Computed values

r²SCAN predicts that the (110) surface of RhZnSb (F-43m) (12.8 Å film) has a surface energy per unit area of 1.0 J/m2.

GGA-PBEsol gives aluminum iron silicide (AlFe9Si6) (Amm2) (close pair) a near-Fermi-level density of states (DOS, window half-width ≈ 0.4 eV) of 0.806 states/eV per atom, an electron spin polarization in an energy window around EF of -28.24 % and a maximum local spin moment of 1.731 Bohr magnetons.

r²SCAN gives V5MnFe4 intermetallic (P4/mmm) (remark: doubtful) a near-Fermi-level density of states (DOS, window half-width ≈ 0.2 eV) of 0.690 states/eV per atom, an electron spin polarization in an energy window around EF of 29.40 % and a maximum local spin moment of 2.903 Bohr magnetons.

HSE06 predicts that the (100) surface of Sr2Pt2In (C2/c) (14.9 Å film) (remark: doubtful: it includes the strain energy of another functional's geometry) has a surface energy per unit area of 0.8 J/m2.

r²SCAN gives the (001) surface of CaMg4Ag2 (P42/mnm) (6.8 Å film) an average nearest-neighbour interatomic distance of 2.840 Å, a slab thickness between the outermost nuclei of 4.475 Å and a minimum distance between any two atoms of 2.742 Å.

r2SCAN+SOC predicts that a substitutional copper impurity at the magnesium site in Mg2AuIn intermetallic (P4/mmm) (1 in 16) has an energy of substitution of 1.0 eV.

r²SCAN gives a (111)-oriented film of Ir3Rh intermetallic (about 9 Å thick, with Co for the outermost Rh) (remark: doubtful) a total magnetic moment per atom of 0.3 Bohr magnetons per atom.

When undoped ZnSnO3 (R-3) is measured, the band gap is 3.7 eV (powder, optical absorption). BEEF-vdW gives a substitutional gold impurity at the tin site in ilmenite-type ZnSnO3 (R-3) (1 in 8) (remark: doubtful) a calculated largest energy gap near the Fermi level of 0.816 eV.

r²SCAN predicts that CaSe2O5 (C2/c) (remark: doubtful) has an effective mass of electrons of 2.32 m_e.

HSE06 predicts that cadmium zinc oxide (CdZnO2) (Pna2_1) has a mean atomic volume of 14 Å3/atom.

B1WC gives Si2CN4 (Aea2) a calculated largest energy gap near the Fermi level of 5.679 eV and a calculated E_LUMO − E_HOMO of 5.679 eV.

PET-OMat-S (machine-learned potential) predicts that Cu3AgCd2Sn2Se8 (C2) has a mean atomic volume of 26 Å3/atom.

GGA-PBEsol gives the neutral hafnium vacancy (site 4 of 4) in Hf8CN7 (P2/m) (32-atom cell) a near-Fermi-level density of states (DOS, window half-width ≈ 0.4 eV) of 0.245 states/eV per atom.

HSE06 gives a (001)-oriented film of FeCo6Ni2 intermetallic (about 10 Å thick (on the ordered crystal's own axes), with Pt for the outermost Co) an E_vac − EF of 4.9 eV.

HSE06 predicts that the (010) surface plane of potassium zirconium fluoride (K2ZrF6) (C2/c) (11.4 Å film) has an average nearest-neighbour interatomic distance of 2.212 Å, a slab thickness between the outermost nuclei of 9.867 Å and a minimum distance between any two atoms of 2.043 Å.

r²SCAN predicts that Sc5Ir3 intermetallic (P6_3/mcm) has a near-Fermi-level density of states (DOS, window half-width ≈ 0.4 eV) of 0.741 states/eV per atom.

vdW-DF3-opt2 gives a substitutional gold impurity at the nickel site in NiGa5 intermetallic (I4/mcm) (1 in 4) (remark: doubtful) a near-Fermi-level density of states (DOS, window half-width ≈ 0.4 eV) of 0.241 states/eV per atom.

r²SCAN gives the (100) surface plane of strontium ruthenium silicide (SrRuSi3) (I4mm) (8.4 Å film) a near-Fermi-level density of states (DOS, window half-width ≈ 0.2 eV) of 0.496 states/eV per atom.

AM05 predicts that a substitutional sulfur impurity at the arsenic site (site 4 of 4) in GaAl4PAs4 (P1) (1 in 12) (remark: doubtful: it includes the strain energy of another functional's geometry) has an energy of substitution of 0.2 eV.

MEAM (force field) predicts that Ni3Cu4 intermetallic (C2/m) has a K0 of 162 GPa.

r²SCAN gives a substitutional palladium impurity at the platinum site in PtCu3 intermetallic (Pm-3m) (1 in 8) a near-Fermi-level density of states (DOS, window half-width ≈ 0.4 eV) of 0.456 states/eV per atom.

HSE06 gives the neutral germanium vacancy (next to 4 Si) in Ge3Si7C2 (P3m1) (48-atom cell, from the pure elements) (remark: doubtful: it includes the strain energy of another functional's geometry) a ΔEf of 2.1 eV.

SevenNet-l3i5 (machine-learned potential) gives a neutral oxygen interstitial defect in BaAuSn intermetallic (Imm2) (24-atom cell, from the pure elements) a ΔEf of -2.7 eV.

GGA-PBEsol predicts that Sc2SnN (R-3m) (remark: without LO-TO splitting) has a top zone-centre optical mode of 490 cm-1.

LDA predicts that an atomically thin sheet of Pt2Se3Te (Pm) (3 layers) has a near-Fermi-level density of states (DOS, window half-width ≈ 0.2 eV) of 0.228 states/eV per atom.

PET-OMAD-S (machine-learned potential) predicts that the (001) surface of BaInSb (Pnma) (9.9 Å film) has a surface energy per unit area of 0.5 J/m2.

HSE06 gives magnesium zinc cadmium telluride (Mg4ZnCd3Te8) (C2) a mean atomic volume of 34 Å3/atom.

GGA-PBEsol gives the (100) surface plane of Ca3RhCu intermetallic (Pmmn) (12.6 Å film) (remark: doubtful) a near-Fermi-level density of states (DOS, window half-width ≈ 0.2 eV) of 0.592 states/eV per atom.

GGA-PBEsol predicts that Fe2PtNi intermetallic (I-4m2) has a K0 of 216 GPa.

r²SCAN predicts that a substitutional tin impurity at the germanium site in ZnGePAs (I2_12_12_1) (1 in 8) has an energy of substitution of 0.1 eV.

GGA-PBEsol predicts that Rh3NiGa2 intermetallic (P-3m1) has a K0 of 222 GPa.

HSE06 gives Zn6TeSe5 (C2) a median energy of optical transitions of 5.232 eV.